DFT results

## triclinic Zn$_{11}$SiTe$_8$Se$_4$ (P1)
r²SCAN+rVV10 results
density ρ: 5.49 g/cm^3
decomposition energy ΔE$_d$ (compound minus competing phases): 85 meV per atom
E$_{coh}$: 2.77 eV/atom

## cubic FeNi$_{24}$Ga$_4$Si$_3$ (Pm$\bar{3}$m)
r2SCAN meta-GGA results
density ρ: 8.79 g/cm^3
decomposition energy ΔE$_d$ (compound minus competing phases): 13 meV per atom
E$_{coh}$: 4.74 eV/atom
total DOS at the Fermi energy: 0.63 per eV per atom

## tetragonal Ba$_2$BiO(100) (I4/mcm)
r2SCAN meta-GGA results
remark: on (100), N next to Ba, H to O
dissociative chemisorption energy of NH$_3$ with fragments on neighbouring sites at the r²SCAN level: -0.54 eV

## monoclinic LiY$_2$AsO$_6$ (P2$_1$/c)
r2SCAN meta-GGA results
E$_{form}$: -2.87 eV/atom

## monoclinic BiGa(BO$_3$)$_2$ (C2)
a fit to the RPA's screening (on r²SCAN's bands) results
inverse screening length: 1.37 Å⁻¹

## La3CuAl2O9 (P-3c1)
r2SCAN meta-GGA results
density ρ: 6.72 g/cm^3
decomposition energy ΔE$_d$ (compound minus competing phases): 35 meV per atom
E$_{coh}$: 6.36 eV/atom

## rhombohedral Ca$_2$BiTaO$_6$(10$\bar{1}$4) (R3)
r2SCAN meta-GGA results
surface energy σ: 0.97 J m-2

## tetragonal LiBaCuSiTe$_4$ (I$\bar{4}$)
HSE06 hybrid DFT results
net magnetization: 0.00 Bohr magnetons per atom

## PtBi2 (I4/mmm), (001) surface
r²SCAN+rVV10 results
WF: 3.65 eV

## cubic Hf$_3$Re$_3$N (Fd$\bar{3}$m)
DFT (PBEsol) results
cell volume per atom: 15.7 Å^3/atom

## orthorhombic IrSiP (Pmn2$_1$)
HSE06 hybrid DFT results
calculated direct gap E$_g$^dir: 1.15 eV
calculated band gap with SOC: 0.43 eV

## brannerite-type ZnV2O6 (C2/m)
r2SCAN meta-GGA results
cell volume per atom: 11.1 Å^3/atom
experimental value: ZnV2O6 (C2): volume = 11.07 Å³/atom (diffraction)

## tetragonal Cs$_2$SiTe$_3$ (P4$_2$/m)
r²SCAN+rVV10 results
net magnetization: 0.00 Bohr magnetons per atom

## monoclinic In$_3$SbAsP (Cm)
r²SCAN+rVV10 results
B$_0$: 58 GPa

## tetragonal YSi$_2$ (P4$_2$/mmc)
r2SCAN meta-GGA results
E$_{form}$: -0.55 eV/atom

## orthorhombic NaTe$_2$ (Pnnm)
r²SCAN+rVV10 results
cell volume per atom: 32.2 Å^3/atom

## Ba4AsTe2Br (R-3m)
r²SCAN+rVV10 results
B$_0$: 26 GPa

## tetragonal La$_2$ON (P4/mmm)
r2SCAN meta-GGA results
density ρ: 7.18 g/cm^3
decomposition energy ΔE$_d$ (compound minus competing phases): 27 meV per atom
E$_{coh}$: 6.22 eV/atom
total DOS at the Fermi energy: 0.29 per eV per atom

## monoclinic Y$_3$BiO$_3$ (C2/m), Cr substituting for Y
r²SCAN, against HSE06's band edges results
depth of the deepest CTL from the closest band edge: 0.23 eV

## monoclinic Na$_4$CuCl$_5$ (C2/m)
HSE06 hybrid DFT results
calculated direct gap E$_g$^dir: 4.81 eV

## tetragonal Gd$_2$MoO$_6$ (I4$_1$/acd)
r2SCAN meta-GGA results
largest local moment: 6.85 Bohr magnetons
J$_s$: 0.00 T
energy advantage of parallel spin alignment over the best alternative arrangement: -4 meV per magnetic atom

## Nb5Si3P (P63/mcm)
r2SCAN meta-GGA results
cell volume per atom: 15.6 Å^3/atom

## tetragonal BiHf$_7$Si$_7$BO$_{32}$(110) (P$\bar{4}$2m)
r²SCAN+rVV10 results
depth of the valence band maximum below the vacuum level in semilocal DFT: 8.03 eV
electron affinity χ from a semilocal functional: 6.31 eV

## tetragonal Li$_2$Ni$_2$Al$_3$(001) (I4/mmm), non-spin-polarized
r2SCAN meta-GGA results
surface energy σ: 0.39 J m-2

## orthorhombic PaVO$_5$ (Pbcm), neutral O vacancy, oxygen-rich environment
r2SCAN meta-GGA results
defect formation energy: 1.97 eV

## Bi3SnO7 (C2221)
r²SCAN+rVV10 results
net magnetization: 0.00 Bohr magnetons per atom

## Ta2Re2C2N (P63/mmc)
r2SCAN meta-GGA results
density ρ: 16.25 g/cm^3
decomposition energy ΔE$_d$ (compound minus competing phases): 110 meV per atom
E$_{coh}$: 7.74 eV/atom
total DOS at the Fermi energy: 0.27 per eV per atom

## triclinic Cu$_3$VO$_4$ (P$\bar{1}$)
r²SCAN+U results
density ρ: 5.50 g/cm^3
decomposition energy ΔE$_d$ (compound minus competing phases): 22 meV per atom

## SrPd3Se4 (Pm-3n)
r2SCAN meta-GGA results
E$_{form}$: -0.82 eV/atom

## cubic AuZnAl (F$\bar{4}$3m), H in an interstitial position
r2SCAN meta-GGA results
partial atomic volume of a single added H atom: 1.6 Å^3
change in total magnetic moment of the cell on adding one H atom: 0.00 Bohr magnetons

## orthorhombic LaGdO$_3$ (Pnma)
HSE06 hybrid DFT results
calculated VBM–CBM gap: 6.12 eV

## orthorhombic AlSiO$_2$(AsO$_4$) (P2$_1$2$_1$2$_1$)
r²SCAN+rVV10, without spin-orbit coupling, over all directions results
conduction-band effective mass: 0.61 m₀